* orthorhombic potassium magnesium chloride: r2SCAN r2SCAN electronic dielectric constant 2.67
* CsLiHg2Br6 (P-1): r2SCAN r2SCAN electronic dielectric constant 3.87
* CaSr2Br6 (#60): r2SCAN r2SCAN electronic dielectric constant 2.93
* AgK3Cs2As2 (#160): r2SCAN r2SCAN electronic dielectric constant 5.95
* Zn4RbP3 (#123): r2SCAN r2SCAN electronic dielectric constant 8.57
* delafossite AgLuO2 (#166): r2SCAN r2SCAN electronic dielectric constant 4.79
* LuNaRb2Br6 (#87): r2SCAN r2SCAN electronic dielectric constant 2.92
* tin monoselenide (#36): r2SCAN r2SCAN electronic dielectric constant 15.52 [expt.: SnSe (Pnma): electronic permittivity 18 (single crystal, along b, 295 K, far-infrared reflectance)]
* Ca2CO4 (#62): r2SCAN r2SCAN electronic dielectric constant 3.29
* B2AsP (#122): r2SCAN r2SCAN electronic dielectric constant 9.12
* Pa2SrO6 (#71): r2SCAN r2SCAN electronic dielectric constant 5.22
* ZnCdK4S4 (#23): r2SCAN r2SCAN electronic dielectric constant 3.64
* 2H-aluminum phosphide: r2SCAN r2SCAN electronic dielectric constant 7.37 [expt.: AlP (F-43m): electronic permittivity 7.54]
* Sr2As2O2Se3 (#5): r2SCAN r2SCAN electronic dielectric constant 7.00
* SrBaAsI (#160): r2SCAN r2SCAN electronic dielectric constant 5.37
* Rb2NaRhF6 (Fm-3m): r2SCAN r2SCAN electronic dielectric constant 2.32